Computed values

| Crystal | Space group | Method | Remark | Result | experiment |
|---|---|---|---|---|---|
| Ru2NiCu3 | P-3m1, #164 | MACE-MPA-0 (machine-learned potential) | - | Hill shear modulus 70.05 GPa; E_Hill 186.9 GPa; single-crystal elastic constant C11 319.9 GPa; single-crystal elastic constant C12 157.8 GPa; single-crystal elastic constant C13 114.6 GPa; single-crystal elastic constant C33 285.4 GPa | - |
| ScSbO3 | R-3, #148 | MACE-MPA-0 (machine-learned potential) | doubtful: it relaxed to a cell whose proportions differ from the given one's by over 8% | Hill shear modulus 26.86 GPa; E_Hill 69.38 GPa; single-crystal elastic constant C11 168.5 GPa; single-crystal elastic constant C12 81.42 GPa; single-crystal elastic constant C13 21.74 GPa; single-crystal elastic constant C33 44.89 GPa | - |
| Ti3Cr2N5 | C2/m, #12 | MACE-MPA-0 (machine-learned potential) | - | Hill shear modulus 119.1 GPa; E_Hill 306.0 GPa | - |
| Cu | Fm-3m | GFN1-xTB (tight binding) | - | Hill shear modulus 18.26 GPa; E_Hill 50.51 GPa; single-crystal elastic constant C11 86.94 GPa; single-crystal elastic constant C12 64.77 GPa; single-crystal elastic constant C44 25.51 GPa; νH 0.383 | shear modulus = 44.1 GPa (291 K), Young's modulus = 129.8 GPa (298 K, OFHC grade), C11 = 171 GPa (single crystal, 298 K), C12 = 123 GPa (fcc, single crystal, 298 K), C44 = 75.3 GPa (cubic, single crystal, 298 K, adiabatic), Poisson's ratio = 0.34 (polycrystal, 295 K) |